## SrLaCuSe₃ (space group P2₁/m)
HSE06 results
calculated smallest direct gap: 1.549 eV

## La₄N₂O₃ (space group C2/m)
PBEsol results
calculated smallest direct gap: 1.645 eV

## TlTaSe3 (space group Pnma), (001) surface, 22.1 Å film
HISS results
calculated smallest direct gap: 1.183 eV

## (100) Sr₂OTe surface (space group Cmcm), 10.6 Å thick layer
PBEsol results
calculated smallest direct gap: 1.358 eV

## (010) BaAu₄As₂ surface (space group C2/m), 13.2 Å thick layer
HISS results
calculated smallest direct gap: 0.187 eV

## (110) ordered MgSe₀.₅Te₀.₅ surface (space group P4/mmm), 11.4 Å thick layer
HSEsol results
calculated smallest direct gap: 1.880 eV

## (010) ordered Mg₀.₂₅Zn₀.₇₅O surface (space group P2₁/m), 7.5 Å thick layer
r2SCAN+D3(BJ) results
calculated smallest direct gap: 0.854 eV
expt.: Mg0.25Zn0.75O (alloy, wurtzite, P63mc): band gap = 3.8 eV (film, 300 K, optical absorption)

## SnO₂ (space group P-3m1), free-standing 2D crystal, 1 ML
HSE06@PBE results
calculated smallest direct gap: 4.973 eV
expt.: bulk SnO2 (P42/mnm): band gap = 3.6 eV (300 K, optical)

## K2NaGaAs2, (010) film, about 7 Å thick, with Cs for the outermost K
HISS results
calculated smallest direct gap: 1.070 eV

## NaP, thin (001)-oriented layer, t ≈ 10 Å, outermost Na atoms replaced with K
PBEsol results
calculated smallest direct gap: 0.829 eV

## (11-20) KZn₄P₃ surface (space group R-3m), 4.0 Å thick layer
PBEsol results
calculated smallest direct gap: 1.729 eV

## PoGa₂Se₄ (space group I4/m)
HSE06 results
calculated smallest direct gap: 2.613 eV
hole mass (harmonic mean over directions): 0.799 m_e

## ordered W₀.₅Mo₀.₅S₀.₅Se₁.₅ (space group Pmc2₁), free-standing 2D crystal, 3-layer stack
HSE12+SOC results
calculated smallest direct gap: 1.461 eV

## Y₂ScAlO₆ (space group P2₁/c)
HSE06 results
calculated smallest direct gap: 6.503 eV

## Cs₂CaSe₂ (space group Ibam)
PBEsol+D3(BJ) results
calculated smallest direct gap: 2.453 eV

## Ga3Al2As5 (space group I-4m2), (100) surface, 4.0 Å film
HSE06 results
calculated smallest direct gap: 2.537 eV
expt.: Al0.40Ga0.60As (alloy, F-43m): band gap = 1.92 eV (film, 296 K, band-edge photoluminescence peak energy, composition by AES)

## AgInSTe (space group Cc), (010) surface, 13.0 Å film
HSE06 results
calculated smallest direct gap: 1.850 eV

## (010) ordered Cd₀.₇₅Zn₀.₂₅Se₀.₇₅Te₀.₂₅ surface (space group Cm), 4.3 Å thick layer
HISS results
calculated smallest direct gap: 3.443 eV

## Al4PAsSb2 (space group P3m1)
HISS results
calculated smallest direct gap: 1.314 eV
hole mass (harmonic mean over directions): 0.282 m_e

## Cd2SSe (space group Pmmn)
HSE06 results
calculated smallest direct gap: 0.782 eV

## Y₂CI₂ (space group P-3m1), free-standing 2D crystal, 2-layer stack
MS1 results
calculated smallest direct gap: 1.150 eV

## Cs2BaCd2O4 (space group C2/m), (010) surface, 7.9 Å film
LDA results
calculated smallest direct gap: 1.713 eV

## SrTiN2, (100) film, about 10 Å thick, with Zr for the outermost Ti
HSE06 results
calculated smallest direct gap: 2.111 eV

## CaTiF6, (001) film, about 8 Å thick, with Br for the outermost F
HSE06 results
calculated smallest direct gap: 4.063 eV